Calculated properties

Cs2ZnGe3Te8 (P212121), on the r2SCAN+rVV10 structure / PBE0 / calculated least direct gap 1.79 eV; vs expt.: band gap 1.07 eV (orthorhombic)
rhombohedral Bi2Se3 (R-3m) / rev-vdW-DF2 / calculated least direct gap 0.18 eV; vs expt.: band gap 0.35 eV (rhombohedral alpha)